{"formula": "ScIrSi3", "sg": "I4mm", "xc": "r2SCAN meta-GGA", "density of states within about 0.2 eV of the Fermi energy [states/eV per atom]": 0.275}
{"formula": "orthorhombic Pt-Ag-Ti-Cu compound Pt₄AgTiCu₄", "sg": "Pmmm, no. 47", "case": "under 20 GPa pressure", "xc": "r2SCAN meta-GGA", "density of states within about 0.2 eV of the Fermi energy [states/eV per atom]": 0.451}
{"formula": "Sn2S2SeTe", "sg": "P3m1", "xc": "rVV10", "density of states within about 0.2 eV of the Fermi energy [states/eV per atom]": 0.296, "polycrystalline shear modulus in the Voigt-Reuss-Hill approximation [GPa]": 12.50, "E_VRH [GPa]": 33.24, "C11 [GPa]": 74.64, "C12 [GPa]": 33.64, "C13 [GPa]": 20.00}
{"formula": "orthorhombic Nb₂B₃ (niobium boride)", "sg": "Imm2, no. 44", "case": "keeping the W₂B₃ lattice", "xc": "GGA-PBEsol", "density of states within about 0.2 eV of the Fermi energy [states/eV per atom]": 0.418, "Drude ħω_p (rms average over x, y and z) [eV]": 4.550, "directionally averaged resistivity–mean free path product [10⁻¹⁶ Ω m²]": 10.25}
{"formula": "trigonal Ir-Co-Al compound Ir₂CoAl₃", "sg": "P3̄m1, no. 164", "xc": "HSEsol", "density of states within about 0.2 eV of the Fermi energy [states/eV per atom]": 0.210}
{"formula": "cubic perovskite CaFeO₃", "sg": "Pm3̄m, no. 221", "xc": "v2-sregTM", "density of states within about 0.2 eV of the Fermi energy [states/eV per atom]": 0.215, "spin polarisation of the electronic states near the Fermi level [%]": -32.73, "maximum local spin moment [Bohr magnetons]": 2.871, "measured": "CaFeO3 (Pnma): ordered moment = 3.5 μB (for Fe, the larger of two Fe moments, in a spiral model, at 15 K, by neutron diffraction, on a powder)"}
{"formula": "hexagonal Sr₂Hg₂PAs", "sg": "P6̄m2, no. 187", "xc": "rMS-RPBEl", "density of states within about 0.2 eV of the Fermi energy [states/eV per atom]": 0.445}
{"formula": "NaCl-type AlAs", "xc": "r2SCAN meta-GGA", "density of states within about 0.2 eV of the Fermi energy [states/eV per atom]": 0.349, "avg. Fermi velocity v_F [10⁵ m/s]": 7.430, "energy difference ΔE with respect to the zincblende phase [meV atom⁻¹]": 364.2}
{"formula": "SrBaBr2", "sg": "R-3m", "case": "on the lattice of SrCaBr2", "xc": "LDA (VWN)", "density of states within about 0.2 eV of the Fermi energy [states/eV per atom]": 0.720, "avg. Fermi velocity v_F [10⁵ m/s]": 3.607}
{"formula": "L12 Ti3Al", "sg": "Pm-3m", "xc": "WC", "density of states within about 0.2 eV of the Fermi energy [states/eV per atom]": 1.012}
{"formula": "orthorhombic TaNbC (tantalum niobium carbide)", "sg": "Fmmm, no. 69", "xc": "r2SCAN meta-GGA", "density of states within about 0.2 eV of the Fermi energy [states/eV per atom]": 0.447}
{"formula": "monoclinic CoV₂S₆ (cobalt vanadium sulfide)", "sg": "C2/m, no. 12", "case": "keeping the MnV₂S₆ lattice", "xc": "DFT-LDA", "density of states within about 0.2 eV of the Fermi energy [states/eV per atom]": 0.620, "spin polarisation of the electronic states near the Fermi level [%]": 16.74, "maximum local spin moment [Bohr magnetons]": 0.171}
{"formula": "tetragonal Pt-Cu compound Pt₄Cu", "sg": "I4/mmm, no. 139", "xc": "DFT-LDA", "density of states within about 0.2 eV of the Fermi energy [states/eV per atom]": 1.571}
{"formula": "A15 Cr₃Pt", "xc": "HSEsol", "density of states within about 0.2 eV of the Fermi energy [states/eV per atom]": 0.962}
{"formula": "In5PSb4", "sg": "R3m", "case": "-1.5% biaxial strain in the (0001) plane", "xc": "HSE06 hybrid DFT", "density of states within about 0.2 eV of the Fermi energy [states/eV per atom]": 0.028, "E(ε) − E(0) [meV atom⁻¹]": 4.759, "mean in-plane normal stress in the tension-positive convention [GPa]": -1.563}
{"formula": "Mn3Co4Ge", "sg": "I4/mmm", "case": "-0.8% biaxial strain in the (100) plane", "xc": "GGA-PBEsol", "density of states within about 0.2 eV of the Fermi energy [states/eV per atom]": 0.578, "spin polarisation of the electronic states near the Fermi level [%]": 97.76, "maximum local spin moment [Bohr magnetons]": 2.885, "E(ε) − E(0) [meV atom⁻¹]": 1.990, "mean in-plane normal stress in the tension-positive convention [GPa]": -3.677}
{"formula": "tetragonal Y-Ni-Au compound Y₃Ni₂Au", "sg": "P4/mmm, no. 123", "case": "keeping the Y₃Ni₂Cu lattice", "xc": "SCAN", "density of states within about 0.2 eV of the Fermi energy [states/eV per atom]": 0.676}
{"formula": "tetragonal La₂Ru₂GeSi", "sg": "P4mm, no. 99", "case": "under 4 GPa pressure", "xc": "HSE06 hybrid DFT", "density of states within about 0.2 eV of the Fermi energy [states/eV per atom]": 0.634}
{"formula": "trigonal InGa₂N₂As", "sg": "P3m1, no. 156", "case": "under 5 GPa pressure", "xc": "r2SCAN meta-GGA", "density of states within about 0.2 eV of the Fermi energy [states/eV per atom]": 0.075}
{"formula": "orthorhombic MgCuO₂ (magnesium copper oxide)", "sg": "Cmme, no. 67", "case": "under uniaxial strain of -1.5% in the [010] direction", "xc": "r2SCAN meta-GGA", "density of states within about 0.2 eV of the Fermi energy [states/eV per atom]": 0.249, "E(ε) − E(0) [meV atom⁻¹]": 1.634, "applied uniaxial stress (σ > 0 for tension) [GPa]": -3.760}
{"formula": "Hf3TaO", "sg": "Pm-3m", "xc": "WC", "density of states within about 0.2 eV of the Fermi energy [states/eV per atom]": 0.529}
{"formula": "CdZr", "sg": "P4/nmm", "xc": "HSE06 hybrid DFT", "density of states within about 0.2 eV of the Fermi energy [states/eV per atom]": 0.627, "avg. Fermi velocity v_F [10⁵ m/s]": 4.066}
{"formula": "TiNbC2", "sg": "Pmm2", "case": "on the lattice of WNbC2", "xc": "GGA-PBEsol", "density of states within about 0.2 eV of the Fermi energy [states/eV per atom]": 0.834, "avg. Fermi velocity v_F [10⁵ m/s]": 2.723}
{"formula": "cubic Ti-Pd-Ag compound Ti₂PdAg", "sg": "Fm3̄m, no. 225", "xc": "optB86b-vdW", "density of states within about 0.2 eV of the Fermi energy [states/eV per atom]": 1.585, "avg. Fermi velocity v_F [10⁵ m/s]": 2.245, "spin polarisation of the electronic states near the Fermi level [%]": 19.39, "maximum local spin moment [Bohr magnetons]": 0.418}
{"formula": "V2GeC", "sg": "P63/mmc", "xc": "DFT-LDA", "density of states within about 0.2 eV of the Fermi energy [states/eV per atom]": 0.660}
{"formula": "tetragonal TiIn₄N₅ (titanium indium nitride)", "sg": "I4̄m2, no. 119", "xc": "TM", "density of states within about 0.2 eV of the Fermi energy [states/eV per atom]": 0.232}
{"formula": "tetragonal NbF₄ (niobium fluoride)", "sg": "I4/mmm, no. 139", "xc": "vdW-DF-cx", "density of states within about 0.2 eV of the Fermi energy [states/eV per atom]": 0.696}
{"formula": "NiAs-type IrSn", "xc": "HISS", "density of states within about 0.2 eV of the Fermi energy [states/eV per atom]": 0.292, "avg. Fermi velocity v_F [10⁵ m/s]": 9.366}
{"formula": "hexagonal Fe₃PbSb₂ (iron lead antimonide)", "sg": "P6̄m2, no. 187", "xc": "r2SCAN meta-GGA", "density of states within about 0.2 eV of the Fermi energy [states/eV per atom]": 0.463, "spin polarisation of the electronic states near the Fermi level [%]": -28.43, "maximum local spin moment [Bohr magnetons]": 2.885}
{"formula": "MnP-type PdSi", "case": "under uniaxial strain of -2.4% in the [001] direction", "xc": "r2SCAN meta-GGA", "density of states within about 0.2 eV of the Fermi energy [states/eV per atom]": 0.259, "E(ε) − E(0) [meV atom⁻¹]": 3.403, "applied uniaxial stress (σ > 0 for tension) [GPa]": -3.045}
{"formula": "orthorhombic Ta₂C (tantalum carbide)", "sg": "Pnnm, no. 58", "xc": "HSE06 hybrid DFT", "density of states within about 0.2 eV of the Fermi energy [states/eV per atom]": 0.173}
{"formula": "Ca2Pd2In", "sg": "Immm", "case": "on the lattice of Ca2Pd2Ag", "xc": "r2SCAN meta-GGA", "density of states within about 0.2 eV of the Fermi energy [states/eV per atom]": 0.541, "Drude ħω_p (rms average over x, y and z) [eV]": 5.241, "directionally averaged resistivity–mean free path product [10⁻¹⁶ Ω m²]": 12.56}